DFT results

Formula  Symmetry  System  experiment  Method  Cell volume per atom [A^3/atom]
omega-Ti  -  at 2 GPa  Ti (P63/mmc) at ambient pressure: volume = 17.66 Å³/atom (diffraction)  GFN1-xTB (tight binding)  18
MgNaF3  Pm-3m  -  MgNaF3 (Pnma): volume = 11.15 Å³/atom (25 K, diffraction)  PET-MAD-S 1.6+D3(BJ) (machine-learned potential)  12
cubic TaBiBa2O6  Fm-3m  +0.75% uniaxial strain along [001]  -  GGA-PBE  16
NbLaLi4N4  P2/m  -  -  PET-OMat-S (machine-learned potential)  12